Simulation summary

We ran HSE on CuInSnS4 (I-4) and found that its calculated band gap is 1.82 eV. In experiments on CuInSnS4 (I-4), the band gap is 1.4 eV (nanostructure, UV-vis absorption).
We ran HSE on LaB2O4F (Pbca) and found that its calculated band gap is 7.65 eV.
When GeSi2S6 (C2/c) is calculated with HSE, the calculated band gap is 2.79 eV.
We ran HSE on CsTlO (C2/m) and found that its calculated band gap is 2.19 eV.
We ran r²SCAN on Hf2CuAl3 (R-3m) and found that its calculated band gap is 0.00 eV.
When SrSnO3 (R-3) is calculated with DD-RSH-CAM with spin-orbit coupling, the calculated band gap is 6.08 eV. When SrSnO3 (perovskite, Pnma) is measured, the optical gap is 4.06 eV.
When Na2ZnTe2 (Ibam) is calculated with HSE, the calculated band gap is 2.47 eV.
We ran DD-r²SCANH with spin-orbit coupling on Ag2ZnSnSeS3 (Cm) and found that its calculated band gap is 1.30 eV.
When BiCu16P15N32 (I-4) is calculated with r²SCANh, the calculated band gap is 1.30 eV.
We ran r²SCAN+rVV10 on Na3SmCl6 (R3) (remark: 4f levels left out) and found that its calculated band gap is 5.70 eV.
When Cd2SiAs4 (Pnma) is calculated with HSE, the calculated band gap is 0.77 eV.
We ran r²SCAN on CdGa4Sb4Se (Imm2) and found that its calculated band gap is 0.38 eV.